DFT results

formula & space group & case & method & remark & result & experimental value \\
\hline
D022 TaPd3 & I4/mmm & Mn substituting for Pd (site 1 of 2), 1 in 27 & r²SCAN & doubtful: it includes the strain energy of another functional's geometry & substitution energy 0.66 eV & - \\
monoclinic lanthanum zinc titanate & P2$_{1}$/c, no. 14 & - & HSE06 & - & atomic volume 12.3 A^3/atom & volume = 12.33 Å³/atom (diffraction) \\
rhombohedral NaAcTe$_{2}$ & R$\bar{3}$m, no. 166 & (11$\bar{2}$0) slab, 4.7 Å thick & HSE06 & - & theoretical bandgap energy 3.11 eV & - \\
rhombohedral Au$_{6}$Cu$_{7}$ & R$\bar{3}$m, no. 166 & (10$\bar{1}$1) slab, 12.6 Å thick & r²SCAN & - & vacuum work function 4.72 eV & - \\
TiIr2In & P4/mmm & neutral Ti-on-Ir antisite, 32-atom cell & SOGGA11 & - & density of electronic states g(E) within roughly 0.4 eV on either side of the Fermi level 0.536 states/eV per atom & - \\
orthorhombic In$_{3}$Ga$_{2}$Al$_{3}$As$_{8}$ & P222, no. 16 & Cd on the In site (site 2 of 3), sublattice concentration 1/6 & SevenNet-l3i5 (machine-learned potential) & - & substitution energy 0.19 eV & - \\
rhombohedral Sc$_{2}$PTe$_{2}$ & R$\bar{3}$m, no. 166 & nanosheet, layer count 1 & r2SCAN+D3(BJ) & - & E$_{f}$ -1.25 eV per atom & - \\
triclinic Au$_{8}$ZnAl$_{2}$ & P$\bar{1}$, no. 2 & (001) slab, 13.2 Å thick & SOGGA & - & density of electronic states g(E) within roughly 0.2 eV on either side of the Fermi level 0.335 states/eV per atom & - \\
Sn6Ge2Te5Se3 & Immm & - & PBEsol & - & atomic volume 27.8 A^3/atom & - \\
TbCuGe & P63mc & - & r²SCAN & - & density of electronic states g(E) within roughly 0.2 eV on either side of the Fermi level 0.355 states/eV per atom; spin polarization ratio near the Fermi energy -2.45 %; largest local spin magnetic moment μ$_{spin}$ 6.007 μB & - \\
monoclinic TaAt$_{4}$ & C2/m, no. 12 & I on the At site (site 3 of 3), sublattice concentration 1/24 & optB86b-vdW & doubtful: it includes the strain energy of another functional's geometry & substitution energy -0.53 eV & - \\
rhombohedral NbMo$_{3}$ & R$\bar{3}$m, no. 166 & - & PBEsol & without LO-TO splitting & highest optical phonon frequency at Γ 272 cm-1 & - \\
monoclinic CdHgZnSe$_{3}$ & Cm, no. 8 & - & SCAN+rVV10 & - & direction-averaged hole mass m$_{h}$ (harmonic mean) 0.116 m_e & - \\
cubic ScIrCoGa & F$\bar{4}$3m, no. 216 & - & PBEsol & - & atomic volume 13.9 A^3/atom & - \\
tetragonal Pb$_{3}$Sn$_{2}$SeTe$_{4}$ & I4/mmm, no. 139 & (110) slab, 9.5 Å thick & PBEsol & - & surface energy 0.27 J/m^2 & - \\
monoclinic Ca$_{2}$Au$_{2}$MgZn$_{3}$Ga$_{2}$ & C2, no. 5 & - & r²SCAN & doubtful: the cell and its end members may not have kept one structure & CaAuZn$_{2}$Ga–CaAuMg$_{2}$Ga mixing energy (I4mm endmembers as reference) -2.322 meV/atom & - \\